How well do first-principles methods describe K8Na3Tl13 (R-3m)?

Band gap
- calculated, DFT-HSE06: 0.00 eV
- calculated, DFT-r2SCAN: 0.00 eV
- expt.: 0 eV (metallic, no gap)

Lattice constant c
- calculated, DFT-r2SCAN: 23.37 Å
- expt.: 23.154 Å (X-ray diffraction)

Lattice constant a
- calculated, DFT-r2SCAN: 11.13 Å
- expt.: 11.089 Å (X-ray diffraction)